Simulation summary

formula	space group	case	theory	remark	result	experimental value
monoclinic CaTiCd4Sb4	P2/m	uniaxial strain ∥ [010]: +2.4%	rSCAN	-	calculated band gap 0.00 eV	-
GaAl$_{2}$N$_{3}$	P6$_{3}$mc	-	GW (G0W0@PBEsol)	-	calculated band gap 4.67 eV	GaAl2N3 (alloy, P63mc): band gap 4.87 eV (film, optical transmittance and reflectance)
cubic SrNbO$_{3}$	-	-	DFT (PBEsol)	-	atomic volume 13.0 Å3/atom	SrNbO3 (Pnma): volume 13.07 Å³/atom (diffraction)
Sn$_{5}$C$_{4}$Ge	R3m	pressure: 10 GPa	DFT (LDA)	-	N(E) within ~0.2 eV of E$_{F}$ 0.172 states/eV per atom	-
Sr$_{2}$ZrNbO$_{6}$	P4/mmm	-	r2SCAN+rVV10	-	N(E) within ~0.2 eV of E$_{F}$ 0.221 states/eV per atom	-
WTiSi4	C2/m	-	PET-MAD-S 1.6 (machine-learned potential)	-	ΔE$_{f}$ -0.35 eV per atom	-
CSiO$_{4}$	P$\bar{6}$m2	-	r2SCAN+D3(BJ)	doubtful	m$_{h}$* (harmonic average over directions) 1.898 m0	-
NbSiC$_{2}$	P3m1	-	MACE-MPA-0 (machine-learned potential)	-	lowest ω$_{opt}$(Γ) (< 0 if imaginary) 17.43 cm-1	-
fluorite-type PtGa$_{2}$	Fm$\bar{3}$m	-	DFT (PBE)	-	incompressibility 110 GPa	-
WMoS$_{4}$	-	2D sheet, uniaxially strained in-plane by +2%, normal to a shortest lattice vector, remaining dimensions unchanged	DFT (PBE)	-	m$_{e}$* 0.36 m0	-
Al$_{2}$PAs	R3m	-	GFN1-xTB (tight binding)	-	C44 29.41 GPa	-
YSc$_{4}$InN$_{6}$	Cm	-	DFT (r2SCAN)	-	ΔE$_{f}$ -1.76 eV per atom	-